Simulation summary

With r2SCAN meta-GGA, we obtain for a neutral Si vacancy (site 4 of 7) in SnSi13 in Imm2 (28-atom cell) an average outward displacement of the defect's nearest neighbors of -0.388 angstrom and a largest atomic shift in the host crystal of 1.399 angstrom. With DFT-LDA, we obtain for trigonal CsMo2O8V (10-10) in P-3m1 (9.8 Å thick layer) an IP of 4.75 eV. With GGA-PBEsol, we obtain for the (110) surface of Sc2Cu2Sn in Cmmm (7.9 Å film) an electronic DOS in a window of about ±0.2 eV centered on the Fermi energy of 0.816 states/eV per atom. With HSE06 hybrid DFT, we obtain for orthorhombic BaCu2Ga5 (010) in Immm (10.6 Å thick layer) an electronic DOS in a window of about ±0.2 eV centered on the Fermi energy of 0.269 states/eV per atom. Calculations on orthorhombic MoNb2TaW12 in Fmmm with r2SCAN meta-GGA yield a ρ_calc of 17.09 g/cm³, an average nearest-neighbor distance ⟨dNN⟩ of 2.742 angstrom, an a-axis length of 6.370 angstrom, a unit cell dimension b of 9.042 angstrom, a unit-cell edge length c of 18.01 angstrom and an average distance from Mo to its 8 nearest neighbors of 2.761 angstrom. With r2SCAN meta-GGA, we obtain for monoclinic Ge3MoSiW (010) in Cm (8.2 Å thick layer) a surface energy σ of 2.23 J m⁻². Calculations on a nanosheet of trigonal PbSeTeZn in P3m1 (2 monolayers) with SOGGA yield an effective mass of electrons of 0.09 m_0. Calculations on a sodium substitutional on magnesium in B4 MgSe (1 out of 18) with GGA-PBEsol (remark: doubtful: the moment doesn't fit the electron count, so bands are partly filled on this k-mesh) yield a net spin magnetic moment per cell of 0.751 Bohr magnetons and a highest spin magnetic moment among all atomic sites of 0.112 Bohr magnetons. Calculations on a gallium substitutional on magnesium in MgO (dopant: Ga, 3.7%) with GGA-PBEsol (remark: doubtful) yield a net spin magnetic moment per cell of 0.926 Bohr magnetons and a highest spin magnetic moment among all atomic sites of 0.199 Bohr magnetons. With r2SCAN+rVV10, we obtain for monoclinic O3Se3Sn4Te2 in Pm an average distance from O to its 3 nearest neighbors of 2.177 angstrom. With r2SCAN meta-GGA, we obtain for the (110) surface of In2GeTe in I-42d (4.5 Å film) a surface energy σ of 0.39 J m⁻². With PBEsol+DMFT, we obtain for tetragonal Co4Ti3V (110) in P4/mmm (4.1 Å thick layer) a computed electronic band gap of 0.00 eV. Calculations on hexagonal Ni3Rh (0001) in P63/mmc (6.1 Å thick layer) with v2-sregTM yield a net spin moment of 0.80 μ_B/atom. Calculations on a nanosheet of orthorhombic Se2V in Cmce (1 ML) with r2SCAN+D3(BJ) yield a cleavage energy Ecl of 0.42 J m⁻². With HSE06 hybrid DFT, we obtain for the (010) surface of MgCdZn3Te5 in Imm2 (8.8 Å film) an EA of 3.24 eV. Calculations on orthorhombic As2BIn2P (010) in Imm2 (7.8 Å thick layer) with GGA-PBEsol yield a surface energy σ of 0.53 J m⁻². With HSE06+D3(BJ), we obtain for an indium substitutional on mercury (4-fold site) in monoclinic Br3Hg2Te in P21/c (dopant: In, 6.25%) a computed largest Eg near the Fermi energy of 1.705 eV, a computed energy gap between occupied and unoccupied states of 0.784 eV, a net spin magnetic moment per cell of 1 Bohr magnetons and a highest spin magnetic moment among all atomic sites of 0.321 Bohr magnetons. In experiments on undoped Br3Hg2Te (P21/c), the band gap is 2.03 eV (optical absorption edge). Calculations on orthorhombic Cd5S2Te3 (100) in Imm2 (6.6 Å thick layer) with HSE06 hybrid DFT yield a computed electronic band gap of 2.41 eV. With r2SCAN+D3(BJ), we obtain for rhombohedral BrF2Rb (11-20) in R-3m (6.8 Å thick layer) a surface energy σ of 0.21 J m⁻². With GGA-PBEsol, we obtain for tetragonal Rh3Ti2 in I4/mmm an electronic DOS in a window of about ±0.2 eV centered on the Fermi energy of 0.713 states/eV per atom. Calculations on rhombohedral F6ReZn (11-20) in R-3 (10.3 Å thick layer) with GGA-PBEsol yield a net spin moment of 0.38 μ_B/atom. Calculations on the (010) surface of La2NiRuO6 in P21/c (8.5 Å film) with HISS yield a net spin moment of 0.40 μ_B/atom. With HSE06 hybrid DFT, we obtain for an iridium substitutional on magnesium (site 1 of 2) in trigonal Mg2O4Si in P-3m1 (1 out of 12) a computed largest Eg near the Fermi energy of 2.157 eV, a computed energy gap between occupied and unoccupied states of 2.098 eV, a net spin magnetic moment per cell of 1 Bohr magnetons and a highest spin magnetic moment among all atomic sites of 0.820 Bohr magnetons. As measured, undoped Mg2O4Si (forsterite, Pnma) has a band gap of 8.8 eV (298 K, approximate value). With HISS, we obtain for cubic Au (311) in Im-3m (9.3 Å thick layer) a computed electronic band gap of 0.00 eV. As measured, bulk Au (phase not stated) has a band gap of 0 eV (a metal, no gap).